Simulation summary

CoPtIr2Si5 in P3m1, #156 by LDA => average DOS within approximately ±0.2 eV of the Fermi level 0.449 states/eV per atom
ordered Ti3Te0.5S0.5 in Amm2, #38, Amm2 ordered phase, 0% dissimilar pairs by LDA => calculated bandgap energy 0.00 eV
MnHgSSe in P3m1, #156 by MACE-MPA-0 (machine-learned potential) (remark: not the ground state) => GH 10.40 GPa, Hill-averaged Young's modulus 28.91 GPa, stiffness matrix element C11 55.88 GPa, stiffness matrix element C12 38.49 GPa, stiffness matrix element C13 32.47 GPa, stiffness matrix element C33 74.48 GPa
BaAl2O4 in P6322, #182, (0001) in-plane biaxial strain of +2.4% by rigid-ion Morse (force field) => V/N 15.3 A^3/atom; vs experimental value: unstrained BaAl2O4 (P6322): volume = 14.88 Å³/atom (diffraction)